First-principles data

We ran PBE on a (001) film of Ta3GeSi5 (about 13 Å thick ({0001} on the underlying hexagonal axes)) and found that its work function is 4.25 eV.
When a (10-10)-oriented surface of SnPt2Li (P6_3/mmc) (7.8 Å slab) is calculated with SevenNet-0 (machine-learned potential), the surface energy is 1.03 J/m2.
We ran PBEsol on a neutral nitrogen monovacancy (next to 4 Hf and 2 Zr) in Zr2HfN3 (I4/mmm) (30-atom supercell) and found that its density of states within about 0.4 eV of the Fermi level is 0.332 states/eV per atom.
We ran PBEsol on the (11-20) surface of hexagonal diamond Si (P63/mmc) (7.7 Å film, hydrogen-capped) and found that its theoretical smallest direct gap is 1.868 eV. In the lab, bulk Si (Fd-3m) shows a smallest direct gap of 3.4 eV (300 K).
When a neutral silicon monovacancy (next to 1 Ge, 4 Si and 5 W) in ordered WGe0.75Si1.25 (Amm2) (24-atom supercell) is calculated with r2SCAN, the density of states within about 0.4 eV of the Fermi level is 0.315 states/eV per atom.
We ran PBEsol on ordered Si0.5Sn0.5 (Imm2) and found that its formation energy is 0.15 eV/atom.
When a (10-10)-oriented surface of wurtzite SiC (H-capped slab of thickness 5.4 Å) is calculated with PBE, the theoretical band gap is 3.44 eV. When bulk SiC (2H, P63mc) is measured, the band gap is 3.3 eV (298 K, indirect, approximate).
We ran PBE on Cd substituting for Al in YAlO3 (R-3c) (25% Cd) and found that its net spin moment of the cell is 1 μB and its largest spin moment on one atom is 0.140 μB.
When a free-standing 2D crystal of SnGeSb4Se4Te4 (Cm) (layer count 1) is calculated with LDA (remark: doubtful: the gap is so narrow that the bands may be crossed or inverted), the theoretical band gap is 0.08 eV.
When the (11-20) surface of LiFeN (P63mc) (5.9 Å film) is calculated with PBEsol (remark: doubtful), the work function is 3.25 eV.
When a (110)-oriented surface of B3 AlSb (6.6 Å slab) is calculated with HSE06@PBE, the electron affinity is 4.61 eV. When it is measured, the electron affinity is 3.6 eV ((110) face, photoelectric threshold minus the band gap).
When HfSiSn2O8 (Immm) is calculated with PBE, the hole mass (harmonic mean over directions) is 1.696 m_e and the energy of mixing from HfSnO4 and SiSnO4 in the Cmmm structure is 35.36 meV/atom.
We ran rev-vdW-DF2 on a neutral hydrogen monovacancy in H2NiO2 (P-3m1) (45-atom supercell, referenced to the pure elements) and found that its formation energy is 0.91 eV.
We ran LDA on a (11-20)-oriented surface of AlNbN2 (P-3m1) (4.3 Å slab) and found that its work function is 4.09 eV.
We ran PBEsol on a (101)-oriented surface of Co2B (I4/mcm) (6.4 Å slab) and found that its work function is 4.82 eV.
We ran PBE on a (100)-oriented surface of InSc5N6 (C2/m) (14.4 Å slab) and found that its theoretical smallest direct gap is 0.186 eV.
We ran rev-vdW-DF2 on magnesium on the silicon site (next to 3 C) in Si3C (R3m) (on 1 of 21 sublattice sites) (remark: doubtful: it includes the strain energy of another functional's geometry) and found that its substitution energy is -0.93 eV.
We ran PET-OMAD-S (machine-learned potential) on a (11-20)-oriented surface of PtKCsCl3Br3 (R3m) (3.7 Å slab) and found that its surface energy is 0.09 J/m2.
When a (110)-oriented surface of thortveitite-type In2Si2O7 (5.2 Å slab) is calculated with PBE, the mean distance to the nearest neighbour is 1.734 Å, the distance between the film's outermost nuclei is 4.226 Å and the shortest distance between two atoms is 1.646 Å.
We ran PBEsol on NaBO2 (P2_1/c) and found that its volume is 13.1 Å³/atom. Measurements on NaBO2 (R-3c) find a volume of 11.08 Å³/atom (diffraction).
When a neutral oxygen monovacancy (site 2 of 6) in Cd2SeSO8 (Pm) (24-atom supercell) is calculated with PBE0@PBE, the theoretical widest gap near the Fermi level is 4.692 eV and the theoretical gap between filled and empty levels is 4.692 eV.
We ran PET-OMAD-S (machine-learned potential) on a (010)-oriented surface of ordered Hf0.5Ti0.5Si2 (Amm2) (7.2 Å slab) and found that its surface energy is 2.02 J/m2.
We ran PBEsol on a (110)-oriented surface of beta-AlLi (Fd-3m) (4.5 Å slab) and found that its work function is 3.71 eV.
We ran HSE06 on the (11-20) surface of AgBiPI (R3m) (4.1 Å film) and found that its ionization potential is 4.95 eV.